Computed values

Calculations on diamond (C) ((001) plane strained biaxially by +1.5%) with GW (G0W0 from PBE) yield a calculated band gap of 4.93 eV. In the lab, unstrained C (diamond, Fd-3m) shows a band gap of 5.5 eV.

With GFN1-xTB (tight binding), we obtain for zinc-blende GaP a volume of 22.5 Å³/atom. In experiments on it, the volume is 20.24 Å³/atom (diffraction).

With DFT-PBE, we obtain for IrRh2Co9 (P-62m) ((0001) plane strained biaxially by +0.75%) a magnetic moment of 1.42 μB/atom.

Calculations on CoSe (P63/mmc) (-3.6% [0001] uniaxial strain) with DFT (LDA) (remark: without LO-TO splitting) yield a highest zone-center phonon of 298 cm-1.